Calculated properties

| Crystal | Space group | System | Functional | Remark | Result | expt. |
|---|---|---|---|---|---|---|
| LiPt6Zn | P4/mmm, No. 123 | neutral vacant Pt site (Va_{Pt}) (next to 2 Li, 8 Pt and 2 Zn), 32-atom host supercell | r2SCAN meta-GGA | - | near-Fermi-level density of states (DOS, window half-width ≈ 0.4 eV) 0.646 states/eV per atom | - |
| In3PSb2 | P3m1, No. 156 | (11-20) slab, 6.8 Å slab | GGA-PBE | - | average nearest-neighbor distance 2.719 Å; film thickness measured between the outermost atomic centers 5.293 Å; shortest interatomic distance 2.549 Å | - |
| ordered ZnSe0.5Te0.5 | R3m, No. 160 | (11-20) slab, 8.4 Å slab | PW91 | - | IP 5.51 eV | - |
| Bi2InGaO6 | R3 | - | GGA-PBE | - | V/N 14.3 Å³/atom | - |
| ordered SnS0.5Se1.5 | P2/m, No. 10 | substitutional Br impurity at the S site (Br_{S}), site fraction 1/4 | r²SCAN+D3(BJ) | - | substitutional energy -0.20 eV | - |
| L10 NiFe | P4/mmm, No. 123 | (110) slab, 5.2 Å slab | EAM (force field) | - | surface energy 1.90 J m⁻² | - |
| AuCrS2 | R-3m, No. 166 | (11-20) slab, 3.6 Å slab | GGA-PBE | - | largest atomic spin magnetic moment 2.862 μB | - |
| ordered Ge0.75Sn0.25 | C2/m, No. 12 | substitutional Ga impurity at the Ge site (Ga_{Ge}) (next to 2 Ge and 2 Sn), site fraction 1/24 | GGA-PBEsol | - | near-Fermi-level density of states (DOS, window half-width ≈ 0.4 eV) 0.138 states/eV per atom | - |
| ordered W0.5Mo0.5S0.25Se1.75 | P3m1, No. 156 | - | PBE+D3(BJ) | - | lattice parameter a 3.263 Å; cell parameter along the c axis 25.36 Å | - |
| ordered W0.25Mo0.75S2 | Imm2, No. 44 | - | r²SCAN+rVV10 | - | computed widest DOS gap near the Fermi level E_F 0.993 eV; computed highest occupied to lowest unoccupied eigenvalue gap 0.993 eV | - |
| TiCoSi | P31m, No. 157 | substitutional As impurity at the Si site (As_{Si}) (next to 3 Co and 6 Ti), site fraction 1/9 | r2SCAN meta-GGA | doubtful | substitutional energy -0.28 eV | - |
| wurtzite AlN | P63mc, No. 186 | (10-10) slab, 10.8 Å slab | GGA-PBEsol | doubtful: it includes the strain energy of another functional's geometry | surface energy 2.30 J m⁻² | - |
| Bi3Sb3Se2STe6 | Cm, No. 8 | - | PBE0 | - | computed E_g 0.91 eV | - |
| AuInTe2 | R3m, No. 160 | - | PBE+D3 | - | near-Fermi-level density of states (DOS, window half-width ≈ 0.2 eV) 0.221 states/eV per atom; mean Fermi velocity ⟨v_F⟩ 4.264 10⁵ m/s | - |
| Zr2SnPtS8 | C2/m | - | GFN1-xTB (tight binding) | doubtful: it relaxed to a cell whose proportions differ from the given one's by over 8% | V/N 19.0 Å³/atom | - |
| Pt3Cu | Pmmm, No. 47 | - | MEAM (force field) | - | V/N 14.4 Å³/atom | - |
| GeSi5C6 | P3m1, No. 156 | neutral vacant C site (Va_{C}) (site 1 of 6), 48-atom host supercell | r2SCAN meta-GGA | - | average nearest-neighbor outward relaxation at the defect site 0.001 Å; largest atomic shift in the host crystal 0.076 Å | - |
| GeSb2S2Te2 | R3m, No. 160 | free-standing 2D crystal, 2 ML | HSEsol | doubtful: the step to a band edge, which was taken from another method's bands, may not hold here | IP 4.38 eV | - |
| Sc3GaAl4N8 | R-3m | neutral N vacancy (next to 3 Al and 3 Sc), 32-atom cell, from the pure elements | PET-MAD-S 1.6+D3(BJ) (machine-learned potential) | - | formation energy E_f 4.78 eV | - |
| Ta2O5 | Pmmn | (010) surface, 13.1 Å film | HSE06@PBE | - | E_vac − E_CBM 3.99 eV | Ta2O5 (phase not stated): electron affinity = 3.3 eV |
| InTe | P-6m2, No. 187 | - | PBE+D3(BJ) | - | V/N 35.2 Å³/atom | InTe (Fm-3m): volume = 29.22 Å³/atom (diffraction) |
| HfZr3O8 | I-42m | - | GGA-PBEsol | doubtful | directionally averaged hole effective mass (harmonic mean) 1.567 m0 | - |
| Nb3Co3Ge2Si | P-62m | - | GGA-PBE | doubtful: it includes the strain energy of another functional's geometry | ΔE_f -0.43 eV/atom | - |
| Lu4NiCd | F-43m, No. 216 | neutral vacant Cd site (Va_{Cd}), 24-atom supercell, referenced to the pure elements | GGA-PBE | doubtful: it includes the strain energy of another functional's geometry | formation energy E_f 1.83 eV | - |